[DFT-r2SCAN] Ca2Pt4GaAl3 intermetallic (space group No. 115): mean atomic volume = 18.7 Å^3/atom
[DFT-r2SCAN] LiIrSb (space group P4/nmm): mean atomic volume = 18.4 Å^3/atom
[r2SCAN+rVV10] Nb2IrSe6 (space group C2/m): mean atomic volume = 22.2 Å^3/atom
[DFT-r2SCAN] Ag6RhF8 (space group R-3m): mean atomic volume = 14.2 Å^3/atom
[r2SCAN+U+rVV10] tin vanadium fluoride (SnVF2) (space group No. 12): mean atomic volume = 18.8 Å^3/atom
[DFT-r2SCAN] magnesium cobalt silicide (MgCo2Si) (space group No. 123): mean atomic volume = 11.8 Å^3/atom
[r2SCAN+rVV10] Ca7SeBr12 (space group R-3): mean atomic volume = 32.5 Å^3/atom
[DFT-r2SCAN] La8Rh3Pt2 (space group C2/m): mean atomic volume = 31.9 Å^3/atom
[DFT-r2SCAN] antifluorite Mg2Sn (space group Fm-3m): mean atomic volume = 25.8 Å^3/atom; vs expt.: volume = 25.80 Å³/atom (diffraction)
[DFT-r2SCAN] iridium boride (IrB) (space group No. 63): mean atomic volume = 11.5 Å^3/atom
[DFT-r2SCAN] scandium antimonide (ScSb) (space group No. 221): mean atomic volume = 23.7 Å^3/atom; vs expt.: ScSb (Fm-3m): volume = 25.14 Å³/atom (diffraction)
[r2SCAN+U] KNiScF6 (space group Imma): mean atomic volume = 16.2 Å^3/atom
[r2SCAN+rVV10] RbGeBrF2 (space group No. 11): mean atomic volume = 24.9 Å^3/atom
[r2SCAN+rVV10] Zn2Sn2SbAs3 (space group No. 5): mean atomic volume = 26.4 Å^3/atom
[DFT-r2SCAN] α-RbN3 (space group I4/mcm): mean atomic volume = 18.6 Å^3/atom
[DFT-r2SCAN] Ni13Au3 (space group Amm2): mean atomic volume = 12.0 Å^3/atom